Calculated properties

CaF2-type cobalt disilicide, +2% strain applied along the [111] axis by DFT (PBE) → lattice constant a 5.375 Å, density 4.926 g/cm³, mean distance to the nearest neighbour 2.323 Å, shortest distance from Co to its first shell of neighbours 2.323 Å, longest distance from Co to its first shell of neighbours 2.342 Å, mean transverse strain -0.594 % [experimental value: unstrained CoSi2 (cubic, Fm-3m): density 4.95 g/cm³; unstrained CoSi2 (fluorite, Fm-3m): a = 5.36 Å (298 K)]
NaLaGe2O6 in I-42m by HSE06@PBE → computed smallest direct gap 2.799 eV
wurtzite SiGe in P63mc by MS2 (remark: doubtful: it includes the strain energy of another functional's geometry) → energy relative to the Cm structure 17.03 meV/atom
trigonal ordered ZnS0.5Se0.5 in P3m1 by DFT (PBE) → elastic constant C33 122.8 GPa, elastic constant C44 24.46 GPa
hexagonal Ag2CuIn in P-6m2, P = 4 GPa by PET-OMAD-S (machine-learned potential) → volume 16.3 Å³ per atom
rhombohedral LaNdBi2 in R-3m, ε_biax = -1.5% in the (0001) plane by DFT (PBE) → strain normal to the (0001) plane 1.111 %
hexagonal ordered W0.5Mo0.5Se2 in P-6m2, ε_biax = +2.25% in the (0001) plane by PBE+D3(BJ) (remark: without LO-TO splitting) → top optical phonon 343 cm⁻¹
trigonal GaAl2P3 in P3m1 by MACE-MPA-0 (machine-learned potential) → volume 20.8 Å³ per atom
cobalt dioxide, 2D sheet, uniaxially strained in-plane by +0.8%, normal to a shortest lattice vector by DFT (PBEsol) → mean distance to the nearest neighbour 1.861 Å, height between the outermost atoms 1.860 Å, shortest distance from O to its first shell of neighbours 1.861 Å, longest distance from O to its first shell of neighbours 1.867 Å, transverse strain in the plane -0.269 %
trigonal ordered In0.25Al0.75N in P3m1, P = 10 GPa by GLLB-SC → hole mass (harmonic mean over directions) 0.727 m_e
Ag2CuBr3 in P-3m1 by hybrid DFT (HSE06) → computed smallest direct gap 1.886 eV
AlGa2P3 in Imm2, at 8 GPa by PET-OMat-S (machine-learned potential) → bulk modulus 110 GPa
cubic ordered In0.5Al0.5 in Pm-3m, cell parameters taken from InSn by DFT (PBEsol) → density of states within about 0.2 eV of the Fermi level 0.506 states/eV per atom, mean Fermi velocity 13.23 10⁵ m/s, elastic constant C11 16.58 GPa, elastic constant C12 19.01 GPa, elastic constant C44 4.17 GPa
WTeCrO9 in P3m1 by DFT (LDA) (remark: doubtful: the gap is so narrow that the bands may be crossed or inverted) → computed smallest direct gap 0.201 eV
zinc-blende mercuric telluride, P = 1 GPa by DFT (PBE) (remark: without LO-TO splitting) → top optical phonon 105 cm⁻¹ [experimental value: HgTe (zinc blende, F-43m): highest zone-centre phonon 116 cm⁻¹ (film, 1.5 K, resonant Raman scattering)]
hexagonal ordered SnS0.5Se1.5 in P-6m2 by PBE+D3(BJ) (remark: doubtful: it relaxed to a cell whose proportions differ from the given one's by over 8%) → volume 23.5 Å³ per atom